Computed values

Bi2Ti4O11 [C2/m], +0.5% uniaxial strain along [010]; DFT-r2SCAN; volume per atom 12.2 Å^3/atom; vs experimental value: unstrained Bi2Ti4O11 (C2/m): volume 12.24 Å³/atom (diffraction)